- K₂B₄BiPO₁₂ (P1̄): GGA-PBEsol mixing enthalpy with respect to R3̄ KB₂BiO₆ and R3̄ KB₂PO₆ 22.82 meV per atom
- LaRhSn₃(100) slab (I4mm), film thickness 4.7 Å: r²SCAN average nearest-neighbor distance 2.760 Å, geometric slab thickness excluding atomic radii 3.647 Å, minimum nearest-neighbour distance 2.620 Å
- Ti₂Al₃ (Fmmm): r²SCAN a-axis length 4.019 Å, length of lattice vector b 4.020 Å, lattice constant c 19.85 Å, density 3.659 g/cm³, average nearest-neighbor distance 2.801 Å, average bond length from Ti to its 12 closest atoms 2.826 Å
- ZrGaSe (P4/nmm), S substituting for Se, 1 in 8: GGA-PBEsol mean density of states in a window of roughly ±0.4 eV centred on EF 0.486 states/eV per atom
- Pt₃AuSb₈ (R3̄): PET-OMat-S (machine-learned potential) wavenumber of the lowest-lying optical phonon at the Brillouin zone centre (negative if imaginary) 62.25 cm⁻¹
- tetradymite-type Sb2SeTe2 (R-3m), In substituting for Sb, 1 in 14: HSE06+D3(BJ) (remark: doubtful: it includes the strain energy of another functional's geometry) substitution energy E_sub -0.7 eV
- Lu₂S₂Te(010) slab (Immm), film thickness 13.1 Å: SG4 VBM depth below vacuum 5.3 eV
- Ca₂AuCuP₂ (P6̄m2), neutral Au-on-Ca antisite defect, periodic cell with 24 atoms: r2SCAN+SOC (remark: doubtful: the average over energy may be far from the value at the Fermi level itself, and can even change the other way) mean density of states in a window of roughly ±0.4 eV centred on EF 0.114 states/eV per atom
- Ca₄Sb₂N (I4/mmm): GGA-PBEsol (remark: without LO-TO splitting) highest optical phonon frequency at Γ 392 cm⁻¹
- Pd2Bi (P-62m): GGA-PBEsol (remark: without LO-TO splitting) highest optical phonon frequency at Γ 160 cm⁻¹
- BaAu₂BiSb(100) slab (P4/nmm), film thickness 4.9 Å: DFT-LDA work function 3.3 eV
- In6N2AsPSb2 (Cm): GGA-PBEsol calculated electronic band gap 0.0 eV
- Zr₂Ta₃Ge₄(010) slab (P2₁/c), film thickness 13.9 Å: r²SCAN work function 3.6 eV
- CsRb₂Ag₃P₂ (R3̄m): PET-OMat-S (machine-learned potential) B0 18 GPa
- ordered Mg₀.₂₅Cd₀.₅Zn₀.₂₅O (Cm), neutral Cd vacancy (site 4 of 4), periodic cell with 32 atoms: r2SCAN+D3(BJ) M_tot per cell 2 μB, largest atomic spin magnetic moment 0.424 μB
- MgZrAl, (101̄0)-cut slab, ~14 Å thick, indexed on the ordered crystal's axes, outermost Al replaced by In: TASK (remark: doubtful: the average over energy may be far from the value at the Fermi level itself, and can even change the other way) mean density of states in a window of roughly ±0.2 eV centred on EF 0.621 states/eV per atom
- Pd₁₈Tl₂In₂₅ (Cm), pair arrangement: intermediate: r²SCAN minimum distance between the two thallium atoms 4.371 Å
- CdSn₅Te₂S₄ (C2/m): GGA-PBEsol (remark: doubtful: the cell and its end members may not have kept one structure) mixing enthalpy with respect to C2/m CdSn₅Te₆ and C2/m CdSn₅S₆ 35.32 meV per atom
- Nb₂Cu₃Al(101̄0) slab (P6₃/mmc), film thickness 12.8 Å: r2SCAN+D3(BJ) net spin moment 0.2 μB per atom
- PdPtNi₂Sn₄ (P4mm): PET-OMat-S (machine-learned potential) mixing enthalpy with respect to P4mm PdNiSn₂ and P4mm PtNiSn₂ 1.160 meV per atom
- Ta₃Al₂C (P4₁32), Zn dopant on an Al site, sublattice concentration 1/8: r²SCAN substitution energy E_sub 0.3 eV
- HfV₆Ga₆ (Immm): r²SCAN mean density of states in a window of roughly ±0.4 eV centred on EF 0.792 states/eV per atom
- WZ InAs, Ru dopant on an In site, 5.56% Ru doping: HSE calculated widest gap in the density of states around EF 0.742 eV, calculated HOMO-LUMO gap 0.000 eV [measured: InAs (wurtzite, P63mc): band gap = 0.48 eV (nanostructure, 10 K, polarized photocurrent spectroscopy)]
- Ti₅Sn₃ (P6₃/mcm), Sc dopant on a Ti site (15-fold site), sublattice concentration 1/20: HSE substitution energy E_sub -0.7 eV
- ordered NbWS₂.₅Se₁.₅ (Pm), Te dopant on a Se site (site 1 of 3), sublattice concentration 1/6: TM (remark: doubtful: it includes the strain energy of another functional's geometry) substitution energy E_sub 0.8 eV
- La₂PTe(112̄0) slab (R3m), film thickness 8.5 Å: GGA-PBEsol surface energy σ 1.0 J m⁻²
- AcHO₂(010) slab (P2₁/m), film thickness 12.2 Å: r²SCAN VBM depth below vacuum 4.0 eV
- InAl₂NP₂(100) slab (Imm2), film thickness 7.5 Å: vdW-DF2 (remark: doubtful: it includes the strain energy of another functional's geometry) surface energy σ 1.0 J m⁻²
- BaPdSe2 (Cmcm): HSE calculated electronic band gap 1.2 eV
- Ta₃TiC₂Sn₂ (P3m1), neutral C vacancy (next to 6 Ta), 32-atom cell, μi = μi(pure element): r²SCAN formation energy 2.1 eV
- Y₅SnS₄(110) slab (I4/m), film thickness 12.5 Å: r2SCAN+D3(BJ)-ATM work function 2.1 eV
- Sc₂SbTe (R3m): HSE mean density of states in a window of roughly ±0.2 eV centred on EF 0.522 states/eV per atom, average vF 4.090 10⁵ m/s